First-principles data

formula; symmetry; case; functional; remark; result; lab value
MgY₃N; No. 221; ε_biax = -3% in the (001) plane; PBEsol; without LO-TO splitting; top optical phonon 416 cm⁻¹; -
Cu₂ZnSnS₄ (copper zinc tin sulfide); No. 82; -3% uniaxial deformation along [001]; PBEsol; doubtful: differences from other cells or methods may come from unequal k-meshes, smearings or other settings; "mean lattice thermal conductivity at 300 K 12.46 W/(m K); lattice thermal conductivity across the c axis at 300 K 12.81 W/(m K); lattice thermal conductivity along the c axis at 300 K 11.77 W/(m K); mean lattice thermal conductivity at 300 K with a single isotope of each element 12.72 W/(m K)"; unstrained Cu2ZnSnS4 (I-4): thermal conductivity 5.1 W/(m K) (single crystal, 295 K, 3-omega method), thermal conductivity 4.72 W/(m K) (300 K)
Nb₄InSiC₂; No. 187; lattice fixed to that of Nb₄InGaC₂; HISS; -; density of states within about 0.2 eV of the Fermi level 0.349 states/eV per atom; -
YZrN₂; No. 166; -; PBEsol; -; calculated band gap 0.00 eV; -
anti-CdI2-type dititanium monoxide; -; -1% uniaxial deformation along [1-100]; PBEsol; -; volume 11.8 Å³ per atom; -
LiNbO3-type zinc metagermanate; No. 161; +2% uniaxial deformation along [11-20]; SCAN0; -; calculated smallest direct gap 4.637 eV; -
CaIr2O6; P-31m; -; MACE-MPA-0 (machine-learned potential); without LO-TO splitting; top optical phonon 560 cm⁻¹; -
SnPtS3Se; Cm; +2% uniaxial strain along [001]; HSE06+D3(BJ); without LO-TO splitting; top optical phonon 345 cm⁻¹; -